Simulation summary

Pb2SnZrO6 [P4/mmm] was studied in MACE-MPA-0 (machine-learned potential) (remark: without LO-TO splitting), where its ω_max(Γ) equals 710 cm^-1. Within DFT-PBE, Cs2Au2Br5I [Fmm2] is found to have a heat of formation of -0.97 eV/atom. In experiments on NbP (I41md), the highest zone-centre phonon is 389.2 cm⁻¹ (non-centrosymmetric body-centred tetragonal (NbAs type), single crystal, 300 K, polarized micro-Raman). Within DFT-r2SCAN, NbP [I41md] (remark: without LO-TO splitting) is found to have an ω_max(Γ) of 389 cm^-1. Within DFT-PBE, LuFe9Ge2 [I41/amd] is found to have a heat of formation of -0.12 eV/atom. HfSiO4 [C2] (on the lattice of TiSiO4) was studied in DFT-PBE (remark: doubtful), where its direction-averaged hole mass mh (harmonic mean) equals 2.789 mₑ. GaSBr [Pmmn] was studied in rSCAN (remark: doubtful: it includes the strain energy of another functional's geometry), where its heat of formation equals -0.83 eV/atom. Within DFT (LDA), GeSi3 [P3m1] (+2% biaxial strain in the (10-10) plane) is found to have an elastic strain energy of 9.769 meV per atom and a mean in-plane stress σ∥ (positive = tensile) of 3.851 GPa. Within DFT-PBEsol, ordered Ta0.5Nb0.5P [Pmm2] (+5.4% shear strain between [001] and [010]) (remark: doubtful) is found to have a mean carrier speed at the Fermi energy of 3.260 10⁵ m/s. Within SevenNet-l3i5 (machine-learned potential), monoclinic NaNiO2 (-3.6% biaxial strain in the (001) plane) is found to have an elastic strain energy of 17.39 meV per atom and a mean in-plane stress σ∥ (positive = tensile) of -7.945 GPa. Within r2SCAN+D3(BJ), Cd2Zn2S3Se [P3m1] (remark: doubtful: it includes the strain energy of another functional's geometry) is found to have a heat of formation of -0.86 eV/atom. Experimentally, Co2Si (C37, Pnma) has a density of 7.28 g/cm³. Within DFT-PBEsol, Co2Si [P63/mmc] is found to have a crystal density of 7.836 g/cm³, a nearest-neighbor distance averaged over all atoms of 2.285 angstrom, a cell length a of 3.847 angstrom, a c of 4.826 angstrom and an average first-shell bond length around the Co site of 2.472 angstrom. L12 CoPd3 (at 4 GPa) was studied in MACE-MPA-0 (machine-learned potential), where its volume equals 14.2 Å^3/atom. ordered Sn0.25Si0.75 [P-4m2] was studied in DFT-PBE, where its volume equals 24.3 Å^3/atom. FeSbI [Pmn21] was studied in PBEsol+U, where its lowest q = 0 optical phonon frequency ν_opt (minus sign if imaginary) equals 103.5 cm^-1. Sr3CaSe4 [Cmmm] was studied in PET-OMAD-S+D3(BJ) (machine-learned potential), where its heat of formation equals -2.12 eV/atom. Ga2AlAs3 [P3m1] (-2.25% biaxial strain in the (0001) plane) was studied in DFT-PBEsol, where its strain perpendicular to the (0001) plane equals 1.128 %. When Mg3Sb2 (P-3m1) is measured, the volume is 26.18 Å³/atom (diffraction). Mg3Sb2 [P-3m1] was studied in DFT-PBEsol, where its volume equals 25.6 Å^3/atom. As measured, LaZn (Pm-3m) has a volume of 26.37 Å³/atom (diffraction). CsCl-type LaZn [Pm-3m] was studied in DFT-PBEsol, where its volume equals 25.1 Å^3/atom. When unstrained Si3N4 (P63/m) is measured, the volume is 10.39 Å³/atom (150 K, diffraction). Within MACE-MPA-0 (machine-learned potential), β-Si3N4 [P63/m] (+0.8% uniaxial strain along [0001]) is found to have a volume of 10.6 Å^3/atom. NiO [R-3m] (+1.2% uniaxial strain along [0001]) was studied in DFT-PBEsol, where its average transverse strain equals -0.445 %. Within PET-OMat-S (machine-learned potential), Fe5Cu4Pt [P4/mmm] is found to have a bulk elastic modulus of 159 GPa. Si2GeO6 [C222] (-0.8% biaxial strain in the (001) plane) was studied in rigid-ion Morse (force field), where its volume equals 14.8 Å^3/atom. ordered Si0.5Ge0.5C [P-6m2] (-0.75% biaxial strain in the (10-10) plane) was studied in GFN1-xTB (tight binding) (remark: without LO-TO splitting), where its ω_max(Γ) equals 894 cm^-1. GaAlB2N4 [Cm] (+1.2% biaxial strain in the (001) plane) was studied in PET-OMAD-S+D3(BJ) (machine-learned potential), where its volume equals 8.3 Å^3/atom. Within DFT (LDA), Zr3Si3N8 [R3] (-4.5% biaxial strain in the (0001) plane) is found to have an average electron effective mass of 1.46 mₑ. Within PBE+rVV10L, LuZrPtAu3 [Cm] is found to have a calculated VBM–CBM gap of 0.00 eV. When CoO (Fm-3m) is measured, the volume is 9.65 Å³/atom (diffraction). Within rigid-ion Morse (force field), CoO [R3m] (remark: doubtful) is found to have a volume of 12.0 Å^3/atom. Within PET-OMat-S (machine-learned potential), a free-standing 2D crystal of HfTiZr2Te8 is found to have a heat of formation of -0.82 eV/atom. Within DFT (LDA), ordered HgSe0.5Te0.5 [P3m1] (+2.4% uniaxial strain along [11-20]) is found to have a volume of 31.2 Å^3/atom. LiLaSnP2 [Pmmm] (on the lattice of LiLaPbP2) was studied in WC, where its DOS near EF (about ±0.2 eV) equals 0.303 states/eV per atom. Within EAM (force field), NiAg [P4/mmm] is found to have a bulk elastic modulus of 127 GPa. MgSnCSe [R3m] was studied in PET-MAD-S 1.6 (machine-learned potential), where its volume equals 22.0 Å^3/atom.